Formula  Method  Calculated least direct gap [eV]  Density [g/cm³]  Energy above competing phases [meV/atom]  expt.
ilmenite cadmium titanate  r2SCANh  4.52  5.90  -27  density = 5.8 g/cm³ (ilmenite); CdTiO3 (R-3): band gap = 3.98 eV (film, 125.07 nm, UV-Vis transmission)